SrLaAlO4 (lanthanum strontium aluminate) (I4mm), oxygen-site nitrogen (NO) (site 2 of 3), 1 out of 20 / PBEsol / calculated widest gap near the Fermi level 2.261 eV / calculated gap between filled and empty levels 0.000 eV
Y3Pd4 (R-3), palladium-site gold (AuPd) (site 2 of 3), doped with 6.25% gold / r²SCAN / density of states within about 0.4 eV of the Fermi level 0.501 states/eV per atom
ordered Zr0.5Ti0.5Si2 (Pmmn) / PBE+rVV10L / density of states within about 0.4 eV of the Fermi level 0.259 states/eV per atom
HfZrMoN3 (P3m1), neutral hafnium vacancy (VHf) (site 1 of 2), 48-atom supercell / LDA / mean outward shift of the defect site's first shell of neighbours 0.065 Å / largest shift of a host atom 0.085 Å
ordered SnSe0.25S0.75 (Pm), two-dimensional (2D) nanosheet, layer count 2 / PBEsol / calculated band gap 0.64 eV; vs expt.: SnSe0.25S0.75 (alloy, orthorhombic, Pnma): smallest direct gap = 1.2 eV (film, UV-Vis transmission)
ordered AlAs0.5Sb0.5 (R3m) / PBE (remark: without LO-TO splitting) / highest zone-center phonon 346 cm⁻¹
MnZnBr4 (P2/m), two-dimensional (2D) nanosheet, layer count 2 / HSE06 / calculated band gap 3.70 eV
BiAsSeTe2 (R3m) / HSE06@PBE (remark: doubtful: the step to a band edge, which was taken from another method's bands, may not hold here) / calculated band gap 0.00 eV
ordered AlP0.5Sb0.5 (P3m1), neutral aluminum self-interstitial (Al_i), 36-atom supercell / r²SCAN / largest shift of a host atom 0.145 Å
AgCuAl2 (P2/m) / r²SCAN / density of states within about 0.4 eV of the Fermi level 0.316 states/eV per atom
Mg3ZnO4 (Pm-3m) / SevenNet-l3i5 (machine-learned potential) / highest zone-centre vibration of the computed cell 482.1 cm⁻¹ / energy of mixing from MgO and ZnO in the Fm-3m structure -6.415 meV/atom
Al2BN3 (Amm2) / HSE06@PBE / calculated band gap 3.64 eV
PbSi2C3 (Imm2), (100) face, 6.5 Å slab / PBE / ionization energy 5.06 eV
TaMoS4 (P-6m2) / PBE+D3(BJ) / bulk modulus 61 GPa
ordered AlAs0.75P0.25 (P-43m) / PBE / hole mass (harmonic mean over directions) 0.254 m_e / shear modulus (Hill average) 41.40 GPa / Young's modulus (Hill average) 104.0 GPa / highest zone-centre vibration of the computed cell 386.0 cm⁻¹ / energy of mixing from AlP and AlAs in the F-43m structure 5.819 meV/atom / Poisson's ratio (Hill average) 0.256
ZrTi2C3 (Immm) / PBE / density of states within about 0.4 eV of the Fermi level 0.169 states/eV per atom / Drude plasma energy (mean over directions) 3.313 eV / resistivity times mean free path, ρλ (mean over directions) 26.84 10⁻¹⁶ Ω m² / energy of mixing from ZrC and TiC in the Fm-3m structure 67.25 meV/atom
ordered Ge0.5Si0.5O2 (P21), (100) face, 8.8 Å slab / PBE / electron affinity 5.63 eV
RhCo (R-3m), (11-20) face, 7.9 Å slab / PBE / work function 4.38 eV
TiSnSe4O12 (P-1) / PBEsol / volume 14.4 Å³ per atom
ordered InP0.75Sb0.25 (P-43m), neutral indium vacancy (VIn), 32-atom supercell, referenced to the pure elements / r²SCAN / formation energy 3.19 eV
wolframite-type scandium orthotantalate / r2SCAN+D3(BJ) / volume 11.5 Å³ per atom
CoAuCu2Sn4 (P3m1) / PET-OMat-S (machine-learned potential) / shear modulus (Hill average) 28.03 GPa / Young's modulus (Hill average) 75.68 GPa / elastic constant C11 110.8 GPa / elastic constant C12 71.09 GPa / elastic constant C13 65.05 GPa / elastic constant C33 132.5 GPa
GaBN2 (P3m1), (11-20) surface, 5.7 Å film / r2SCAN+rVV10 / calculated band gap 2.22 eV
Na3VO4 (trisodium orthovanadate) (I-42m), vanadium-site molybdenum (Mo_V), (001)-oriented, in-plane biaxial strain of +2.4%, 1 of 4 sites doped / PBEsol / calculated widest gap near the Fermi level 3.281 eV / calculated gap between filled and empty levels 0.317 eV
In6P3SbAs2 (P31m), (10-10) face, 19.2 Å slab / PBEsol / electron affinity 4.29 eV
TaW3Si8 (P4/mmm), tungsten-site niobium (NbW) (site 2 of 2), 1 out of 6 / vdW-DF-cx / density of states within about 0.4 eV of the Fermi level 0.229 states/eV per atom
Ti3CN2 (P-3m1), (10-10) surface, 5.2 Å film / PBEsol / mean distance to the nearest neighbour 1.922 Å / distance between the film's outermost nuclei 3.972 Å / shortest distance between two atoms 1.890 Å
ordered AlAs0.25Sb0.75 (I-42m), neutral antimony vacancy (VSb) (site 2 of 2), 32-atom supercell / r²SCAN / mean outward shift of the defect site's first shell of neighbours -0.271 Å / largest shift of a host atom 0.368 Å
CrCo2Al (Fm-3m) / PBEsol / formation energy -0.23 eV per atom
BaSrCa8 (P4/m), (110) surface, 12.4 Å film / PET-OMAD-S (machine-learned potential) / surface energy 0.49 J/m²
Li2PbHfSe4 (Pmm2) / PBEsol / lattice constant a 3.889 Å / lattice constant b 5.412 Å / lattice constant c 8.700 Å
Ga5AlN6 (P31m), (10-10) face, 14.4 Å slab / PW91 (remark: doubtful: it includes the strain energy of another functional's geometry) / surface energy 1.75 J/m²